Simulation summary

HSE06 predicts that Ru_Al[0] (8-fold site) in rhombohedral intermetallic Ru3PtAl4 [R-3m] (32-atom cell, chemical potentials of the pure elements) (remark: doubtful: it includes the strain energy of another functional's geometry) has a formation energy of 3.76 eV.
In the lab, undoped AgGaO2 (3-layer polytype, R-3m) shows a band gap of 2.5 eV (powder, diffuse reflectance). HSE06 predicts that Hf_Ga in alpha-AgGaO2 (25% Hf substitution) has a calculated max. energy gap near EF of 1.746 eV and a calculated HOMO-LUMO energy gap ΔEHL of 0.000 eV.